{"compound": "Sn₃Ge₂Si₃", "space_group": "Cm, no. 8", "method": "GFN1-xTB (tight binding)", "volume [Å³ per atom]": 26}
{"compound": "B2 CoFe", "expt.": "ordered moment 3.05 μB (ordered CsCl type, for Fe, approximate)", "method": "WC", "density of states within about 0.2 eV of the Fermi level [states/eV per atom]": 0.739, "mean Fermi velocity [10⁵ m/s]": 3.922, "spin polarisation near the Fermi level [%]": -59.94, "largest spin moment on one atom [μB]": 2.758}
{"compound": "LaZnAl", "space_group": "P4/nmm, no. 129", "method": "DFT-r2SCAN", "formation energy [eV per atom]": -0.4}
{"compound": "La2InGa3Al4", "space_group": "Amm2", "system": "-1.6% uniaxial strain along [001]", "method": "SCAN", "density of states within about 0.2 eV of the Fermi level [states/eV per atom]": 0.504}
{"compound": "HfVS₄", "space_group": "P2/m, no. 10", "method": "HSE06+D3(BJ)", "volume [Å³ per atom]": 19}
{"compound": "CoMn₇", "space_group": "Fm-3m, no. 225", "method": "DFT-PBEsol", "density [g/cm³]": 8.949, "mean distance to the nearest neighbour [Å]": 2.441, "lattice constant a [Å]": 6.905, "mean distance from the Mn site to its 12 nearest neighbours [Å]": 2.441}
{"compound": "ZrTiCl₆", "space_group": "Fm-3m, no. 225", "method": "SevenNet-l3i5 (machine-learned potential)", "remark": "not the ground state", "bulk modulus [GPa]": 41}
{"compound": "SrP", "space_group": "P-6m2, no. 187", "system": "on the lattice of CaP", "method": "DFT-PBEsol", "mean distance to the nearest neighbour [Å]": 2.629, "mean distance from the Sr site to its 6 nearest neighbours [Å]": 2.906}
{"compound": "NbCoPb", "space_group": "F-43m, no. 216", "system": "on the lattice of NbIrPb", "method": "DFT-r2SCAN", "largest spin moment on one atom [μB]": 0.000}
{"compound": "Hf3S3Se2Te", "space_group": "P3m1", "method": "rVV10", "remark": "without LO-TO splitting", "highest zone-center phonon frequency [cm⁻¹]": 303}
{"compound": "Li₂GaScO₄", "space_group": "P2/m, no. 10", "method": "r2SCAN+D3(BJ)", "lowest optical phonon at the zone centre (negative if imaginary) [cm⁻¹]": 128.6, "mean electronic relative permittivity": 3.721, "long-wavelength refractive index (mean over directions)": 1.929}
{"compound": "Pd₂CuGa", "space_group": "P4/mmm, no. 123", "method": "HSE12s", "density of states within about 0.2 eV of the Fermi level [states/eV per atom]": 0.139}
{"compound": "stannite-type Cu₂HgSnSe₄", "expt.": "volume 24.25 Å³/atom (diffraction)", "method": "DFT-PBEsol", "volume [Å³ per atom]": 24}
{"compound": "Ba2MgS2I2", "space_group": "I4/mmm", "method": "DFT-PBEsol", "bulk modulus [GPa]": 36}
{"compound": "NiRhCo₈", "space_group": "P4/m, no. 83", "method": "DFT-r2SCAN", "density [g/cm³]": 9.401, "mean distance to the nearest neighbour [Å]": 2.467, "lattice constant a [Å]": 5.620, "lattice constant c [Å]": 3.540, "mean distance from Rh to its 12 nearest neighbours [Å]": 2.546, "mean distance from Ni to its 12 nearest neighbours [Å]": 2.482}
{"compound": "BaZn2GeGa", "space_group": "I4mm", "method": "DFT-HSE06", "volume [Å³ per atom]": 22}